Simulation summary

In the lab, MgS (Fm-3m) at ambient pressure shows a highest zone-centre phonon of 240 cm⁻¹ (infrared spectroscopy). At the GGA-PBEsol level, MgS (space group #186) (P = 3 GPa) (remark: without LO-TO splitting) shows a top zone-centre optical mode of 437 cm^-1.